TaN in P-62m, -0.8% biaxial strain in the (0001) plane
functional: PBEsol
volume: 11 Å³ per atom
experiment: unstrained TaN (P-62m): volume = 11.34 Å³/atom (diffraction)

Y2S in No. 186
functional: PBEsol
volume: 25 Å³ per atom

Hg4ZnS4Te in Imm2
functional: PET-MAD-S 1.6 (machine-learned potential)
volume: 26 Å³ per atom

ZrTiNi4Si4 in Cmmm
functional: MS-B86bl
volume: 13 Å³ per atom

Ni2Ti in No. 63, +2% [010] uniaxial strain
functional: r2SCAN
volume: 12 Å³ per atom

InCsSe in No. 12
functional: PET-OMat-S (machine-learned potential)
remark: doubtful: it relaxed to a cell whose proportions differ from the given one's by over 8%
volume: 43 Å³ per atom

2-MnP4 in P-1, +1% biaxial strain in the (010) plane
functional: MACE-MPA-0+D3(BJ) (machine-learned potential)
volume: 14 Å³ per atom
experiment: unstrained MnP4 (P-1): volume = 14.61 Å³/atom (diffraction)

TiCoNiAl in Pmmm
functional: PET-OMat-S (machine-learned potential)
volume: 13 Å³ per atom

Cu3Ag2Ta in No. 99, pressure: 8 GPa
functional: r2SCAN
volume: 14 Å³ per atom

Pt2SrBaGe6 in No. 38
functional: HSE06
volume: 21 Å³ per atom

ZnCdNa2F6 in No. 225
functional: PBEsol
volume: 15 Å³ per atom

SiGe7 in No. 115, -2% [110] uniaxial strain
functional: GFN1-xTB (tight binding)
volume: 24 Å³ per atom

RbScO2 in No. 166
functional: LDA
volume: 16 Å³ per atom
experiment: RbScO2 (P63/mmc): volume = 14.63 Å³/atom (diffraction)

NbTaY2O8 in No. 5
functional: PBEsol
volume: 12 Å³ per atom

Nb3Cu2 in I4/mmm
functional: PBEsol
volume: 15 Å³ per atom

LaGaSe2 in Pm
functional: MACE-MPA-0 (machine-learned potential)
volume: 25 Å³ per atom